Computed values

Q: What does MACE-MPA-0+D3(BJ) (machine-learned potential) give for platinum(IV) sulfide (PtS$_{2}$) in P$\bar{3}$m1 (+2% [1$\bar{1}$00] uniaxial strain) (remark: doubtful: it relaxed to a cell whose proportions differ from the given one's by over 8%; without LO-TO splitting)?
A: The highest phonon wavenumber at q = 0 (without LO–TO splitting) is 322 1/cm.
In the lab, PtS2 (P-3m1) shows a highest zone-centre phonon of 343 cm⁻¹ (film, Raman).

Q: What does PET-MAD-S 1.6 (machine-learned potential) give for Hg$_{5}$ZnP$_{2}$BiAs in Amm2 (remark: without LO-TO splitting)?
A: The highest phonon wavenumber at q = 0 (without LO–TO splitting) is 393 1/cm.

Q: What does DFT-PBEsol give for an isolated sheet of tin(IV) sulfide (SnS$_{2}$)?
A: The electron affinity is 5.24 eV.

Task: estimate the rigid-ion Morse (force field) result for BaTiO3 in Amm2 (+1.2% biaxial strain in the (100) plane) (remark: doubtful).
Answer: atomic volume 13.0 A^3/atom
Experiment gives unstrained BaTiO3 (Amm2) a volume of 12.85 Å³/atom (diffraction).

Task: estimate the HSE06@PBE result for cubic perovskite yttrium monoaluminate.
Answer: calculated VBM–CBM gap 4.72 eV

Task: estimate the DFT-r2SCAN result for CoZnTe$_{2}$ in P$\bar{4}$m2 (under biaxial strain of +1.5% in the (001) plane).
Answer: net magnetization 0.00 Bohr magnetons per atom

Q: What does DFT-r2SCAN give for Ca$_{2}$MnO$_{3}$F in P4/nmm?
A: The maximum local spin moment is 3.650 Bohr magnetons.

Q: What does DFT-PBE give for YInGaN3 in C2/m (remark: doubtful: it includes the strain energy of another functional's geometry)?
A: The formation energy is -0.55 eV per atom.

Q: What does DFT-PBE give for HfZr$_{2}$O$_{6}$ in C2?
A: The length of lattice vector a is 10.75 Å, the unit-cell edge length b is 6.209 Å, the lattice parameter c is 6.820 Å, the D$_{calc}$ is 3.333 g cm⁻³, the average distance from each atom to its closest neighbor is 1.960 Å and the β angle of the conventional unit cell is 90.03 °.

Q: What does DFT-PBEsol give for CsMgF3 in Pm-3m (+1.5% uniaxial strain along [111])?
A: The elastic strain energy is 0.927 meV/atom and the uniaxial stress (tension positive) is 1.803 GPa.

Q: What does DFT-PBEsol give for lanthanum vanadium trioxide (LaVO$_{3}$) in R$\bar{3}$c (+4.5% shear, axes [11$\bar{2}$0] and [1$\bar{1}$00]) (remark: doubtful: the cell may not be fully relaxed)?
A: The average distance from each atom to its closest neighbor is 2.053 Å, the shortest V–neighbor distance in the first coordination shell is 1.952 Å and the d$_{max}$ from V to its first coordination shell is 1.996 Å.

Task: estimate the GFN1-xTB (tight binding) result for Co2NiSi6 in P-3m1 (-1.5% biaxial strain in the (0001) plane, other dimensions held).
Answer: elastic strain energy 6.607 meV/atom and average of the two in-plane principal stresses (tension taken as positive) -5.326 GPa

Q: What does DFT-PBEsol give for Ni2InSb in Pmn21 (-4.5% uniaxial strain along [001], other dimensions held)?
A: The average distance from each atom to its closest neighbor is 2.538 Å, the shortest Sb–neighbor distance in the first coordination shell is 2.507 Å and the d$_{max}$ from Sb to its first coordination shell is 2.626 Å.

Q: What does DFT-r2SCAN give for IrCu$_{3}$ in R$\bar{3}$m?
A: The density of states N(E) averaged over approximately E$_{F}$ ± 0.2 eV is 0.574 states/eV per atom and the average v$_{F}$ is 4.759 10⁵ m/s.

Q: What does MACE-MPA-0 (machine-learned potential) give for HfZrO4 in Pc (+2.4% uniaxial strain along [010])?
A: The atomic volume is 11.7 A^3/atom.

Task: estimate the DFT-PBE result for inverse Heusler Ti$_{2}$CoSi.
Answer: Poisson's ratio ν$_{H}$ in the Hill approximation 0.335, v$_{L}$ (polycrystal) 6.462 km/s, transverse sound velocity v$_{t}$ of the polycrystalline aggregate 3.223 km/s and Θ$_{D}$ (elastic) 450.6 K